Calculated properties

intermetallic TiVNiBe<sub>3</sub> (R3m); PBE; largest local moment 1.35 μ_B; net magnetization 0.44 T; abs(P(E<sub>F</sub>)) 2 %; lowest energy among non-FM spin configurations, referenced to FM 23 meV per magnetic atom
Ni6Co6CeB6 (R-3m, rhombohedral); r2SCAN (remark: the magnetic order is undecided); largest local moment 1.26 μ_B; net magnetization 0.36 T; abs(P(E<sub>F</sub>)) 39 %
Ni3MnO4 (C2/m); r2SCAN+U; largest local moment 4.18 μ_B; net magnetization 0.00 T; lowest energy among non-FM spin configurations, referenced to FM -97 meV per magnetic atom
NbSeI (F-43m); optB86b-vdW (remark: the magnetic order is undecided); largest local moment 0.38 μ_B; net magnetization 0.07 T; lowest energy among non-FM spin configurations, referenced to FM 0.0 meV per magnetic atom
Ba<sub>3</sub>Mn<sub>2</sub>Cd<sub>4</sub>Sb<sub>6</sub> (barium manganese cadmium antimonide) (C2/m); r2SCAN+rVV10; largest local moment 4.27 μ_B; net magnetization 0.00 T; lowest energy among non-FM spin configurations, referenced to FM -136 meV per magnetic atom
LiNbO3-type NiTiO<sub>3</sub>; r2SCAN+U; largest local moment 1.67 μ_B; net magnetization 0.00 T; lowest energy among non-FM spin configurations, referenced to FM -7 meV per magnetic atom; vs experiment: NiTiO3 (ilmenite, R-3): ordered moment 2.25 μB (for Ni); NiTiO3 (R-3): saturation moment per atom 0.446 μB (in a saturating field, 1.5 K, pulsed-field magnetisation)
LaY2Si2 (Cmmm); r2SCAN (remark: the magnetic order is undecided); largest local moment 0.07 μ_B; net magnetization 0.03 T; abs(P(E<sub>F</sub>)) 4 %; lowest energy among non-FM spin configurations, referenced to FM 1 meV per magnetic atom
intermetallic FeRhIr<sub>4</sub> (C2/m); r2SCAN; largest local moment 3.16 μ_B; net magnetization 0.00 T; abs(P(E<sub>F</sub>)) 0.0 %; lowest energy among non-FM spin configurations, referenced to FM -46 meV per magnetic atom
Heusler ScCo<sub>2</sub>Sn; r2SCAN; largest local moment 1.31 μ_B; net magnetization 0.00 T; abs(P(E<sub>F</sub>)) 0.0 %; lowest energy among non-FM spin configurations, referenced to FM -57 meV per magnetic atom; vs experiment: ordered moment 0.55 μB (for Co, magnetization at 5 K), saturation moment per atom 0.255 μB (at 4.2 or 5 K)
Li<sub>2</sub>Rh<sub>3</sub>Ge (lithium rhodium germanide) (R-3m); r2SCAN (remark: the magnetic order is undecided); largest local moment 0.31 μ_B; net magnetization 0.00 T; abs(P(E<sub>F</sub>)) 0.0 %; lowest energy among non-FM spin configurations, referenced to FM -3 meV per magnetic atom
BaPaP2 (Fd-3m); r2SCAN (remark: the magnetic order is undecided); largest local moment 0.54 μ_B; net magnetization 0.07 T; abs(P(E<sub>F</sub>)) 67 %; lowest energy among non-FM spin configurations, referenced to FM 3 meV per magnetic atom
MnWO4 (P2/c); r2SCAN; largest local moment 4.08 μ_B; net magnetization 0.00 T; lowest energy among non-FM spin configurations, referenced to FM -22 meV per magnetic atom; vs experiment: ordered moment 4.5 μB (wolframite, monoclinic P2/c, for Mn, 9 K, neutron diffraction)
La<sub>7</sub>Mo<sub>7</sub>O<sub>30</sub> (lanthanum molybdenum oxide) (R-3); r2SCAN+U (remark: the magnetic order is undecided); largest local moment 1.67 μ_B; net magnetization 0.06 T
CoCuAl (P4mm); r2SCAN; largest local moment 1.60 μ_B; net magnetization 0.34 T; abs(P(E<sub>F</sub>)) 24 %; lowest energy among non-FM spin configurations, referenced to FM 14 meV per magnetic atom
BaOsO3 (Pm-3m); r2SCAN; largest local moment 0.85 μ_B; net magnetization 0.00 T; abs(P(E<sub>F</sub>)) 0.0 %; lowest energy among non-FM spin configurations, referenced to FM -7 meV per magnetic atom
Sc4AgC2I (R-3m); r2SCAN+rVV10; largest local moment 0.11 μ_B; net magnetization 0.07 T; abs(P(E<sub>F</sub>)) 9 %
OsReO6 (P4/mmm); r2SCAN; largest local moment 0.50 μ_B; lowest energy among non-FM spin configurations, referenced to FM -11.5 meV per magnetic atom
L21 Pd<sub>2</sub>MnAl; r2SCAN (remark: the magnetic order is undecided); largest local moment 4.07 μ_B; net magnetization 0.88 T; abs(P(E<sub>F</sub>)) 19 %; lowest energy among non-FM spin configurations, referenced to FM 1 meV per magnetic atom; vs experiment: Pd2MnAl (cubic, Pm-3m): ordered moment 4.4 μB (for Mn, 4.2 K)
Ca2CoFeO6 (R-3); r2SCAN+U; largest local moment 3.08 μ_B; net magnetization 0.77 T; lowest energy among non-FM spin configurations, referenced to FM 23 meV per magnetic atom
intermetallic K<sub>2</sub>Ba (P6<sub>3</sub>/mmc); r2SCAN; largest local moment 0.12 μ_B; net magnetization 0.02 T; abs(P(E<sub>F</sub>)) 7 %
Li<sub>2</sub>MnBr<sub>4</sub> (lithium manganese bromide) (I-4); r2SCAN+U (remark: the magnetic order is undecided); largest local moment 4.45 μ_B; net magnetization 0.29 T; lowest energy among non-FM spin configurations, referenced to FM 0.0 meV per magnetic atom
LiNi<sub>3</sub>O<sub>4</sub> (lithium nickel oxide) (I4/mmm); r2SCAN; largest local moment 1.56 μ_B; net magnetization 0.00 T; abs(P(E<sub>F</sub>)) 0.0 %
TiMnAs (Pnma); r2SCAN; largest local moment 2.83 μ_B; net magnetization 0.55 T; abs(P(E<sub>F</sub>)) 49 %; lowest energy among non-FM spin configurations, referenced to FM 29 meV per magnetic atom
CsCu3NiTe3 (Pmm2); r2SCAN+rVV10 (remark: the magnetic order is undecided); largest local moment 0.29 μ_B; net magnetization 0.02 T; abs(P(E<sub>F</sub>)) 8 %; lowest energy among non-FM spin configurations, referenced to FM 0.0 meV per magnetic atom